Calculated properties

AlGaN$_{2}$ (Pmc2$_{1}$)
functional: GGA-PBEsol
mean phonon thermal conductivity κ$_{ph}$ at a temperature of 300 K: 126.8 W/(m K)
Tr(κ$_{L}$)/3 at room temperature with zero isotopic mass variance: 133.6 W/(m K)

CaCdC2N4 (R-3m), 2 + 2 superlattice
functional: GGA-PBEsol
mean phonon thermal conductivity κ$_{ph}$ at a temperature of 300 K: 4.578 W/(m K)
lattice contribution to the thermal conductivity normal to the c axis at room temperature: 5.005 W/(m K)
lattice thermal conductivity in the c direction at room temperature: 3.724 W/(m K)
Tr(κ$_{L}$)/3 at room temperature with zero isotopic mass variance: 4.601 W/(m K)

zirconium silicate (P4/nbm)
functional: PET-MAD-S 1.6+D3(BJ) (machine-learned potential)
mean phonon thermal conductivity κ$_{ph}$ at a temperature of 300 K: 16.19 W/(m K)
lattice contribution to the thermal conductivity normal to the c axis at room temperature: 14.21 W/(m K)
lattice thermal conductivity in the c direction at room temperature: 20.15 W/(m K)
Tr(κ$_{L}$)/3 at room temperature with zero isotopic mass variance: 16.57 W/(m K)
experiment: ZrSiO4 (zircon, I41/amd): thermal conductivity = 5.02 W/(m K) (ceramic, 298 K), thermal conductivity = 0.0401 W/(cm K) (single crystal, in the basal plane, 318.7 K, natural crystal with some impurity), thermal conductivity = 4.05 W/(m K) (single crystal, along c, 311 K, natural mineral, high vacuum apparatus)

magnesium carbonate (P321), under uniaxial strain of -2% in the [0001] direction
functional: PET-MAD-S 1.6 (machine-learned potential)
mean phonon thermal conductivity κ$_{ph}$ at a temperature of 300 K: 9.308 W/(m K)
lattice contribution to the thermal conductivity normal to the c axis at room temperature: 9.918 W/(m K)
lattice thermal conductivity in the c direction at room temperature: 8.088 W/(m K)
Tr(κ$_{L}$)/3 at room temperature with zero isotopic mass variance: 9.405 W/(m K)
experiment: unstrained MgCO3 (R-3c): thermal conductivity = 7.32 W/(m K) (polycrystal, 99% dense, 308 K, steady state); unstrained MgCO3 (magnesite, R-3c): thermal conductivity = 5.82 W/(m K) (298 K, natural), thermal conductivity = 5.83 W/(m K)